First-principles data

AlInCu2Se4 (space group I-4) by HSE06 => lattice parameter a 5.733 Å, lattice constant c 11.38 Å, crystal density 5.193 g/cm^3, average distance from each atom to its closest neighbor 2.444 Å, mean Cu–neighbor distance (4 nearest neighbors) 2.453 Å
Cd5SeTe4 (space group Imm2) by GW (G0W0 from r2SCAN) => theoretical electronic band gap 1.4 eV [observed: Cd5SeTe4 (alloy, F-43m): band gap 1.43 eV (photoluminescence)]
NaLiCdO2 (space group C2/m), +0.75% biaxial strain in the (001) plane by GW (G0W0 from r2SCAN) => theoretical min. direct gap 2.621 eV
Al3Mn (space group Pm-3m), P = 12 GPa by HISS (remark: doubtful) => V/N 14 A^3/atom